{"formula": "SrH2 (strontium hydride)", "sg": "P42/mnm", "xc": "PET-MAD-S 1.6 (machine-learned potential)", "mean atomic volume [A^3/atom]": 19.9, "experiment": "SrH2 (Pnma): volume = 14.93 Å³/atom (293 K, diffraction)"}
{"formula": "B1 zirconium carbide", "xc": "PBE", "mean atomic volume [A^3/atom]": 13.1, "experiment": "volume = 12.98 Å³/atom (298 K, diffraction)"}
{"formula": "Sc2InGaN4", "sg": "I4/mmm", "case": "ε_biax = +3% in the (001) plane", "xc": "PBE", "mean atomic volume [A^3/atom]": 11.9}
{"formula": "La2ScAlO6", "sg": "R-3", "xc": "SCAN", "mean atomic volume [A^3/atom]": 12.0}